Simulation summary

With DFT (PBEsol), we obtain for Al-site Fe in HfZrInAl (P4mm) (sublattice concentration 1/8) a density of states within about 0.4 eV of the Fermi level of 0.697 states/eV per atom, a spin polarisation near the Fermi level of 5.12 % and a largest spin moment on one atom of 1.523 μB.

Calculations on Pd2Se3 (Cmcm) with HSE06+D3 yield a lattice constant a of 6.081 Å, a lattice constant b of 12.77 Å, a lattice constant c of 5.868 Å, a density of 6.557 g/cm³, a mean distance to the nearest neighbour of 2.412 Å and a mean spacing of the layers of 6.384 Å.

Calculations on Ta-site Ti in tantalum dioxide fluoride (Imma) (sublattice concentration 1/8) with DFT (r2SCAN) yield a lattice constant a of 5.602 Å, a lattice constant b of 7.647 Å, a lattice constant c of 5.612 Å, a mean distance from the doped site to its 6 nearest neighbours of 1.957 Å and a change in volume per atom of -0.930 %.

Calculations on Cs2InCrI6 (Fm-3m) with DFT (PBEsol) (remark: not the ground state) yield a shear modulus (Hill average) of 8.54 GPa, a Young's modulus (Hill average) of 22.09 GPa, an elastic constant C11 of 40.73 GPa, an elastic constant C12 of 6.45 GPa, an elastic constant C44 of 5.14 GPa and a largest spin moment on one atom of 3.076 μB.

Calculations on Mo substituting for V in Ni3V2O8 (Cmce) (1 in 4) with HISS (remark: doubtful) yield a calculated widest gap near the Fermi level of 1.996 eV. Measurements on undoped Ni3V2O8 (Kagome staircase, Cmce) find a band gap of 2.29 eV (single crystal, 300 K, optical absorption).

With hybrid DFT (HSE06), we obtain for Pd-site Ag (next to 6 Ca and 3 Sn) in CaPdSn (P31m) (sublattice concentration 1/9) a substitution energy of 1.3 eV.

Calculations on Fe-site Co (site 1 of 2) in Fe6AlGe (P-6m2) (sublattice concentration 1/18) with DFT (r2SCAN) yield a density of states within about 0.4 eV of the Fermi level of 0.570 states/eV per atom, a spin polarisation near the Fermi level of -37.64 %, a net spin moment of the cell of 44.35 μB and a largest spin moment on one atom of 2.712 μB.

Calculations on a neutral Au-on-Ir antisite defect in Ti2Ir2Au (P4/mbm) (30 atoms per supercell) with DFT (PBEsol) yield a density of states within about 0.4 eV of the Fermi level of 0.624 states/eV per atom.